{"formula": "HfTi2Fe3Rh3Ga3", "sg": "Imm2", "xc": "HSE06", "remark": "doubtful", "theoretical band gap [eV]": 0.86}
{"formula": "YNi3Si2", "sg": "P63/mmc", "xc": "r²SCAN-L", "density of states within about 0.4 eV of the Fermi level [states/eV per atom]": 0.580}
{"formula": "ZrTi2Nb6", "sg": "C2/m", "case": "(001) slab, 14.0 Å thick", "xc": "EV93", "work function [eV]": 3.96}
{"formula": "LaRhGa5", "sg": "P4/mmm", "case": "substitutional indium on the gallium site (12-fold site), 1 in every 20 substituted", "xc": "r²SCAN", "lattice constant a [Å]": 4.427, "lattice constant c [Å]": 7.022, "mean distance from the doped site to its 12 nearest neighbours [Å]": 3.160, "change in volume per atom [%]": 1.111}
{"formula": "Ba2AgZn4Ge3", "sg": "P-4m2", "case": "substitutional indium on the silver site, 1 in every 4 substituted", "xc": "PBEsol", "density of states within about 0.4 eV of the Fermi level [states/eV per atom]": 0.320}
{"formula": "Ba2PtCuZn6", "sg": "R-3m", "xc": "PET-OMat-S (machine-learned potential)", "bulk modulus [GPa]": 55}
{"formula": "Ti3MnPt12", "sg": "P4/mmm", "xc": "GAM", "density of states within about 0.4 eV of the Fermi level [states/eV per atom]": 0.504, "spin polarisation near the Fermi level [%]": 9.24, "largest spin moment on one atom [μB]": 4.068}
{"formula": "TlCdSbCl6", "sg": "P312", "case": "(11-20) slab, 6.8 Å thick", "xc": "PBEsol", "electron affinity [eV]": 3.53}
{"formula": "Ru2NiAl2", "sg": "I4mm", "case": "(110) surface, 8.3 Å film", "xc": "WC", "theoretical band gap [eV]": 0.00}
{"formula": "LaYBi", "sg": "I4/mmm", "xc": "HSE06", "density of states within about 0.2 eV of the Fermi level [states/eV per atom]": 0.820}
{"formula": "CeSb", "sg": "Fm-3m", "xc": "LDA", "net magnetic moment [μB per atom]": 0.37, "expt.": "saturation moment per atom 1 μB (field-aligned paramagnetic phase above the 1/3 plateau, single crystal, SQUID magnetometry)"}
{"formula": "FeCoPt3Ni4", "sg": "Cm", "xc": "r²SCAN", "net magnetic moment [μB per atom]": 1.03}
{"formula": "SbN2F5", "sg": "Immm", "case": "substitutional carbon on the nitrogen site, 1 in every 8 substituted", "xc": "r²SCAN+D3(BJ)-ATM", "remark": "doubtful: the cell isn't fully relaxed", "substitution energy [eV]": 4.53}
{"formula": "KBH4", "sg": "P42/nmc", "case": "(100) surface, 11.6 Å film", "xc": "HSE06", "surface energy [J/m²]": 0.22}
{"formula": "Rb3TaS2Se2", "sg": "Fmm2", "xc": "AM05", "remark": "doubtful: it includes the strain energy of another functional's geometry", "formation energy [eV per atom]": -1.13}
{"formula": "Mg14InSn", "sg": "P4/mmm", "case": "neutral interstitial nitrogen, 32-atom host supercell", "xc": "WC", "density of states within about 0.4 eV of the Fermi level [states/eV per atom]": 0.399}